1. Cu<sub>2</sub>CdSiSe<sub>2</sub>Te<sub>2</sub> (C2, monoclinic), -3% uniaxial strain along [001]: r²SCAN average electron effective mass 0.10 mₑ
2. KAlSe<sub>2</sub> (I4/mcm, tetragonal), -2.4% biaxial strain in the (001) plane: PBEsol+D3(BJ) average electron effective mass 0.35 mₑ
3. tungsten bronze K<sub>2</sub>LaNb<sub>5</sub>O<sub>15</sub>, -3.6% biaxial strain in the (001) plane: PBEsol (remark: without LO-TO splitting) highest Γ-point phonon frequency 978 cm-1
4. ReNiSn (F-43m, cubic), on the lattice of MnNiSn: WC net magnetic moment μ 0.64 Bohr magnetons per atom
5. VSe (Cmcm, orthorhombic): PBEsol cell parameter a 3.785 Å, unit-cell edge length b 5.970 Å, cell parameter along the c axis 5.942 Å, crystal density 6.425 g cm⁻³, mean NN distance 2.555 Å
6. SiGe<sub>7</sub> (P-4m2, tetragonal): LDA (remark: doubtful: the gap is so narrow that the bands may be crossed or inverted) computed electronic band gap 0.10 eV
7. W3MoO12 (Pmm2), at 4 GPa: r²SCAN cell parameter a 5.286 Å, unit-cell edge length b 10.58 Å, cell parameter along the c axis 3.920 Å, crystal density 6.360 g cm⁻³, mean NN distance 1.816 Å, d<sub>min</sub>(W–first shell) 1.758 Å
8. Fe<sub>6</sub>AlGaB (P-6, hexagonal), spins ferromagnetic: PBEsol net magnetic moment μ 1.35 Bohr magnetons per atom
9. chalcopyrite AgGaSe2 (I-42d), +2.25% shear strain between [001] and [110]: r²SCAN strong-absorption edge at α = 10 × 10⁴ cm⁻¹ 2.260 eV, optical reflectance for 589 nm light 27.48 %, 589 nm refractive index 3.160, absorption index k at 589 nm 0.350, 193 nm refractive index 2.206, absorption index k at 193 nm 1.856; vs measured: unstrained AgGaSe2 (chalcopyrite, I-42d): refractive index 2.57
10. ScGa<sub>2</sub>AlN<sub>4</sub> (Pm, monoclinic), at 2 GPa: PBEsol (remark: doubtful) m<sub>h</sub>* (harmonic average over directions) 0.641 mₑ
11. C<sub>10</sub>H<sub>6</sub>Cl<sub>2</sub>CuI<sub>4</sub>N<sub>2</sub> (P-1, triclinic): r²SCAN+D3(BJ)-ATM net magnetic moment μ 0.04 Bohr magnetons per atom
12. C18H14O2S2 (P-1), at 4 GPa: rVV10 (remark: without LO-TO splitting) highest Γ-point phonon frequency 3160 cm-1
13. Ti<sub>3</sub>Pt<sub>2</sub>NiSi<sub>3</sub> (P3m1, trigonal), +2% uniaxial strain along [11-20], other dimensions held: LAK (remark: doubtful) average electron effective mass 2.31 mₑ
14. RuSbP (Pmn2<sub>1</sub>, orthorhombic): PBEsol0 atomic volume 17.1 Å³ per atom
15. Fe<sub>6</sub>BSi<sub>2</sub> (P-62m, hexagonal), +3% biaxial strain in the (0001) plane: WC net magnetic moment μ 1.34 Bohr magnetons per atom
16. VNi (R-3m, rhombohedral): MEAM (force field) total energy with respect to the CsCl structure type 147.7 meV atom⁻¹
17. VCuAl (P4/nmm, tetragonal): BEEF-vdW ΔH<sub>f</sub> -0.19 eV/atom
18. SnPt<sub>3</sub>S<sub>8</sub> (C2/m, monoclinic), +2.4% biaxial strain in the (100) plane: rev-vdW-DF2 (remark: doubtful: the gap is so narrow that the bands may be inverted) m<sub>h</sub>* (harmonic average over directions) 0.560 mₑ
19. Tl<sub>2</sub>NbBr<sub>4</sub>I<sub>2</sub> (I4/mmm, tetragonal): r²SCAN ΔH<sub>f</sub> -1.02 eV/atom
20. H<sub>8</sub>NC<sub>3</sub>Cl (P2<sub>1</sub>/c, monoclinic), -1.2% uniaxial strain along [010]: r²SCAN atomic volume 9.5 Å³ per atom; vs measured: unstrained H8NC3Cl (P21/c): volume 9.43 Å³/atom (293 K, diffraction)
21. Mo<sub>2</sub>Co<sub>5</sub>Ir (Amm2, orthorhombic): MS-PBEl net magnetic moment μ 0.38 Bohr magnetons per atom
22. MnZn<sub>12</sub> (Im-3, cubic): SevenNet-l3i5 (machine-learned potential) VRH shear modulus G 8.70 GPa, VRH Young's modulus 25.04 GPa, elastic stiffness coefficient c<sub>11</sub> 72.50 GPa, elastic stiffness coefficient c<sub>12</sub> 65.71 GPa, elastic stiffness coefficient c<sub>44</sub> 16.02 GPa, Poisson's ratio (Voigt–Reuss–Hill average) 0.439
23. CdHgZn<sub>2</sub>Te<sub>4</sub> (Aem2, orthorhombic), Cm order with 62% unlike pairs: HSE06 ΔE relative to the Pm ordered structure (46% unlike pairs) -1.921 meV atom⁻¹
24. Pt<sub>4</sub>SiGe<sub>3</sub> (Pm, monoclinic), +1% biaxial strain in the (100) plane: r²SCAN atomic volume 16.3 Å³ per atom